Computed values

SnPtTe4 in C2/m, (100) surface, 5.5 Å film | DFT-PBEsol | ionization potential 4.96 eV
zinc-blende InP in F-43m, (110) surface, 18.7 Å film | PBE0@PBE | ionization potential 5.91 eV; vs experiment: ionisation energy = 5.69 eV ((110) face, photothreshold)
γ-TaNO(001) slab, thickness t = 6.4 Å | DFT-PBEsol | ionization potential 6.06 eV
germanium monophosphide in C2/m, #12, 2D slab, 2-layer slab | PBEsol+D3(BJ) | ionization potential 4.95 eV
ordered Ga<sub>0.5</sub>Al<sub>0.5</sub>P<sub>0.5</sub>Sb<sub>0.5</sub>(11-20) slab in P3m1, #156, thickness t = 8.2 Å | DFT-PBE | ionization potential 4.91 eV
ordered Mg<sub>0.25</sub>Cd<sub>0.25</sub>Zn<sub>0.5</sub>O(010) slab in Cm, #8, thickness t = 6.7 Å | PBE+D3(BJ) | ionization potential 5.76 eV
orthorhombic tritantalum pentanitride(001) slab, thickness t = 10.2 Å | DFT-PBEsol | ionization potential 4.77 eV; vs experiment: Ta3N5 (orthorhombic, Cmcm): ionisation energy = 6.2 eV (nanostructure, UPS)
ordered ZnS<sub>0.5</sub>Se<sub>0.5</sub>(11-20) slab in R3m, #160, thickness t = 4.0 Å | DFT-PBE | ionization potential 5.98 eV
titanium(IV) oxide(B), (001) facet, thickness t = 12.7 Å | DFT-PBEsol | ionization potential 7.10 eV; vs experiment: TiO2 (P42/mnm): ionisation energy = 7.36 eV (single crystal, (001) face, photoelectron spectroscopy)
PbSi<sub>5</sub>(11-20) slab in P3m1, #156, thickness t = 8.0 Å | DFT (LDA) | ionization potential 4.87 eV
Ga3AlIn2N6 in P31m, (10-10) surface, 4.9 Å film | HSE06@PBE | ionization potential 5.97 eV
BGaAlP<sub>3</sub>(010) slab in Imm2, #44, thickness t = 7.2 Å | HSE06@PBE | ionization potential 5.43 eV
GeSSe in P2<sub>1</sub>/m, #11, 2D slab, layer count 1 | vdW-DF-cx | ionization potential 5.75 eV
In2BPSb2 in P3m1, (11-20) surface, 8.4 Å film | PBE+D3(BJ) | ionization potential 4.53 eV
InGaAlP<sub>3</sub>(11-20) slab in P3m1, #156, thickness t = 4.0 Å | HSE06@PBE | ionization potential 6.14 eV
rock-salt CaS in Fm-3m, (001) surface, 8.5 Å film | DFT-PBE | ionization potential 4.84 eV